First-principles data

rhombohedral GaAlSb2 (No. 160); DFT (PBE); V/N 30 Å³/atom
SrCaCu2Sb2 (P-3m1), +1% uniaxial strain along [0001]; DFT (PBE); V/N 25 Å³/atom
Cu; DFT (PBEsol); V/N 11 Å³/atom [experiment: volume = 11.81 Å³/atom (diffraction)]
monoclinic MgCo3O4 (No. 10), uniaxial strain ε = -1.2% along [010]; rigid-ion Morse (force field) (remark: doubtful); V/N 9 Å³/atom
KGeAsCl2 (P-6m2), at 1.5 GPa; PET-MAD-S 1.6 (machine-learned potential); V/N 27 Å³/atom
CoNiAl3 (R3m), -3% biaxial strain in the (0001) plane; DFT (PBEsol); V/N 13 Å³/atom
cubic SrRuO3; MACE-MPA-0 (machine-learned potential); V/N 13 Å³/atom [experiment: SrRuO3 (Pnma): volume = 12.08 Å³/atom (diffraction)]
monoclinic WTaGeSi3 (No. 8); PET-MAD-S 1.6 (machine-learned potential); V/N 14 Å³/atom
Ti2Si3C5 (P3m1), +1% uniaxial strain along [0001]; DFT-LDA; V/N 11 Å³/atom
CuAu-ordered Ga2AsSb, +3% isotropic strain within the (001) plane; PET-OMat-S (machine-learned potential); V/N 28 Å³/atom
AuCu3Sn4 (Pmma); vdW-DF-cx; V/N 20 Å³/atom
trigonal NbMoN2 (No. 164), at 10 GPa; r2SCAN meta-GGA; V/N 10 Å³/atom
monoclinic ZnSnO3 (No. 8); DFT (PBE); V/N 13 Å³/atom
Ti3PtSi4 (Pm); DFT (PBEsol); V/N 15 Å³/atom
monoclinic CuAl3 (No. 12), uniaxial strain ε = +1.2% along [100]; r2SCAN meta-GGA; V/N 15 Å³/atom
rutile GeO2; AM05; V/N 9 Å³/atom [experiment: volume = 9.21 Å³/atom (diffraction)]
tetragonal Pd5TlAs (No. 123), uniaxial strain ε = -1% along [100]; PET-OMat-S (machine-learned potential); V/N 17 Å³/atom
Ruddlesden-Popper Sr2ZrO4 (No. 139); PET-OMAD-S (machine-learned potential); V/N 15 Å³/atom
trigonal InGaNSb (No. 156), -1% isotropic strain within the (0001) plane; PET-OMat-S (machine-learned potential); V/N 22 Å³/atom
AlB3As4 (Imm2); PBE+D3(BJ); V/N 19 Å³/atom
hexagonal WPb2 (No. 180); r2SCAN meta-GGA; V/N 22 Å³/atom
hcp Ag, +1.2% isotropic strain within the (10-10) plane; optB88-vdW; V/N 18 Å³/atom [experiment: unstrained Ag (P63/mmc): volume = 17.81 Å³/atom (diffraction)]
orthorhombic NbTi3C4 (No. 47); GFN1-xTB (tight binding); V/N 9 Å³/atom
cubic MoO3; DFT (PBE) (remark: doubtful); V/N 14 Å³/atom [experiment: MoO3 (Pnma): volume = 12.69 Å³/atom (diffraction)]
Sb2SSe2 (P3m1), at 3 GPa; PBE+D3; V/N 25 Å³/atom
YRu3Al2 (P6/mmm); MACE-MPA-0 (machine-learned potential); V/N 17 Å³/atom
tetragonal Sr3TiMoO7 (No. 107), +2% isotropic strain within the (100) plane; PET-OMat-S (machine-learned potential); V/N 14 Å³/atom
orthorhombic SnSiGe2 (No. 25); GFN1-xTB (tight binding); V/N 26 Å³/atom
Ta3W4Ag (Pm), -0.5% uniaxial strain along [010]; SevenNet-0 (machine-learned potential); V/N 17 Å³/atom
orthorhombic PtSi, uniaxial strain ε = -1% along [010]; DFT (PBEsol); V/N 15 Å³/atom [experiment: unstrained PtSi (Pnma): volume = 14.95 Å³/atom (diffraction)]
cubic ScPtCdAl (No. 216); PET-OMat-S (machine-learned potential); V/N 18 Å³/atom
D019 Ti3Sn (No. 194), at 9 GPa; PET-OMAD-S (machine-learned potential); V/N 16 Å³/atom